* BN in F$\bar{4}$3m, under biaxial strain of -3% in the (110) plane, other dimensions fixed: PBEsol mean distance to the nearest neighbour 1.519 Å, shortest distance from B to its first shell of neighbours 1.519 Å, longest distance from B to its first shell of neighbours 1.543 Å
* Zr2RuSi in P63/mmc: PBEsol density of states within about 0.2 eV of the Fermi level 0.760 states/eV per atom, elastic constant C11 132.0 GPa, elastic constant C12 136.3 GPa, elastic constant C13 124.5 GPa, elastic constant C33 209.4 GPa, elastic constant C44 68.06 GPa
* BeSnS$_{2}$ in P$\bar{4}$m2, at the lattice parameters of BeZnS$_{2}$: PET-OMat-S (machine-learned potential) elastic constant C11 80.79 GPa, elastic constant C12 112.0 GPa, elastic constant C13 134.3 GPa, elastic constant C33 110.1 GPa, elastic constant C44 -526.6 GPa
* L12 LuAl$_{3}$ in Pm$\bar{3}$m: PET-OMat-S (machine-learned potential) longitudinal speed of sound in a polycrystal 5.334 km/s, transverse speed of sound in a polycrystal 3.310 km/s, elastic Debye temperature 410.0 K
* YC$_{2}$ in P6/mmm: LDA density of states within about 0.2 eV of the Fermi level 0.376 states/eV per atom
* AlAs, -1% [111] uniaxial strain: PBE mean electron effective mass 0.33 electron masses [experiment: unstrained AlAs (F-43m): electron mass = 0.71 m_e (low temperature)]
* zinc-blende BP in F-43m, +2.4% biaxial strain in the (001) plane, other dimensions held: PBE0 theoretical smallest direct gap 4.749 eV [experiment: BP (F-43m): smallest direct gap = 4.25 eV (film, photo- and electroreflectance)]
* CaF2-type CoSi$_{2}$, +1.5% [001] uniaxial strain: PBE+rVV10L lowest optical phonon at the zone centre (negative if imaginary) 315.0 cm⁻¹